Calculated properties

NbW3S7Se in P3m1, +0.75% biaxial strain in the (0001) plane / rev-vdW-DF2 / cell volume per atom 18.7 A^3/atom
B2 HfRu / DFT (LDA) / cell volume per atom 16.1 A^3/atom; vs experiment: volume 16.90 Å³/atom (diffraction)
IrSeF in P3m1 / rev-vdW-DF2 / bulk modulus B0 58 GPa
In3Se2S2 in C2/m, monoclinic / DFT (r2SCAN) / N(E) within ~0.2 eV of EF 0.152 states/eV per atom
CaS2 in P-3m1, trigonal / r2SCAN+D3(BJ) / N(E) within ~0.2 eV of EF 1.090 states/eV per atom / mean Fermi velocity ⟨vF⟩ 2.586 10⁵ m/s / relative energy E_rel (reference: Pna21 structure) 795.1 meV atom⁻¹
MoWIr4Ga2 in P4/mmm, tetragonal / LAK / calculated energy band gap 0.00 eV
Rh4GaGe3 in R3, rhombohedral / SevenNet-l3i5 (machine-learned potential) / cell volume per atom 14.7 A^3/atom
Cs2Zn2SbP in P-6m2, hexagonal / hybrid DFT (HSE06) / absorption edge at α = 10 μm⁻¹ 1.926 eV / R(589 nm) 29.11 % / n at 589 nm 3.227 / 589 nm extinction coefficient 0.585 / n at 193 nm 1.537 / 193 nm extinction coefficient 1.642
FeB-type MnB in Pnma, orthorhombic, +0.75% uniaxial strain parallel to [010] / DFT-PBEsol / N(E) within ~0.2 eV of EF 0.593 states/eV per atom / near-EF spin polarization 30.87 % / largest on-site spin moment 1.822 μB / strain energy 0.588 meV atom⁻¹ / uniaxial stress (+ tensile, − compressive) 3.309 GPa
Nb2Se in C2/m, monoclinic / DFT-PBEsol / cell volume per atom 18.1 A^3/atom; vs experiment: volume 18.51 Å³/atom (diffraction)
Cr2Se2ClI in Pmm2, orthorhombic, +3% (001) biaxial strain, out-of-plane dimension fixed / r2SCAN+SOC / largest on-site spin moment 3.203 μB / maximum magnitude of the site-projected orbital moment 0.019 μB
Nb5IrGa2 in I4/mmm / DFT-PBEsol / cell volume per atom 16.3 A^3/atom
CrAs2 in Pnn2, orthorhombic, external pressure of 2.5 GPa / MACE-MPA-0+D3(BJ) (machine-learned potential) (remark: doubtful: it relaxed to a cell whose proportions differ from the given one's by over 8%) / cell volume per atom 15.9 A^3/atom
RbMgCrBr6 in P312, trigonal / DFT (r2SCAN) / E_f -1.61 eV/atom
AlIn2Sb3 in Imm2, orthorhombic, +1% uniaxial strain parallel to [100] / CHGNet 0.3.0 (machine-learned potential) (remark: doubtful: it relaxed to a cell whose proportions differ from the given one's by over 8%) / strain energy 0.212 meV atom⁻¹ / uniaxial stress (+ tensile, − compressive) 0.283 GPa
Ga5Al3Se5S3 in P3m1, at 3 GPa / TASK / electron effective mass 0.74 m_0
MgBe4SSe4 in R3m, rhombohedral, +3% (10-10) biaxial strain, out-of-plane dimension fixed / DFT (r2SCAN) / calculated smallest valence-to-conduction band gap at the same k-point 3.098 eV
CBrN in Pmmn, orthorhombic, external pressure of 1.5 GPa / TASK / calculated energy band gap 6.26 eV
Hf3In2 in R-3m, rhombohedral / SCAN+rVV10 / R(589 nm) 51.78 % / n at 589 nm 3.506 / 589 nm extinction coefficient 2.963 / n at 193 nm 1.394 / 193 nm extinction coefficient 2.377
Sc2YS in R-3m / hybrid DFT (HSE06) (remark: without LO-TO splitting) / highest-frequency Γ mode without LO–TO splitting 324 cm-1
Zr6GaSi in P-6m2, hexagonal / DFT-PBEsol / E_f -0.39 eV/atom
Rb2TlGaCl6 in P4/mmm / DFT-PBEsol / N(E) within ~0.2 eV of EF 0.182 states/eV per atom
Mg2GeSe4 in Fd-3m, -0.75% biaxial strain in the (001) plane / DFT-PBEsol / cell volume per atom 22.7 A^3/atom
Cu6InSn in P-6m2, hexagonal / hybrid DFT (HSE06) / E_f -0.06 eV/atom
Cr3Si-type Nb3Si, ε = +2.4% along [001], all other strain components zero / PET-OMat-S (machine-learned potential) / strain energy 6.371 meV atom⁻¹ / uniaxial stress (+ tensile, − compressive) 4.998 GPa
1T-TaS2 / rev-vdW-DF2 / cell volume per atom 19.1 A^3/atom; vs experiment: TaS2 (Fmm2): volume 35.06 Å³/atom (diffraction)
ScTiMn4 in F-43m, cubic, uudd state / MS-PBEl (remark: doubtful: it includes the strain energy of another functional's geometry) / energy relative to the solution from a ferromagnetic initial guess -1.188 meV per Mn atom
beta-AgGaO2 / DFT (LDA) (remark: doubtful: the gap is so narrow that the bands may be inverted) / hole conductivity effective mass (directional harmonic mean) 4.375 m_0
In4PAsSb2 in Amm2, orthorhombic, external pressure of 1 GPa / B3PW91 (remark: doubtful: the run may have ended in a false, metastable or unconverged electronic or spin state) / calculated smallest valence-to-conduction band gap at the same k-point 0.299 eV
double perovskite Ba2ZnWO6 / DFT (LDA) / calculated smallest valence-to-conduction band gap at the same k-point 3.082 eV
FeCo2PtN in P4/mmm, tetragonal, external pressure of 12 GPa / DFT-PBEsol / unit cell dimension a 3.690 angstrom / c lattice constant 3.761 angstrom / mass density 12.41 g/cc / average nearest-neighbor distance 2.005 angstrom / min. Co–1NN distance 1.845 angstrom / maximum first-shell bond length around cobalt 1.845 angstrom
Cu2MnGa in Fm-3m, cubic / rVV10 / E_f 0.01 eV/atom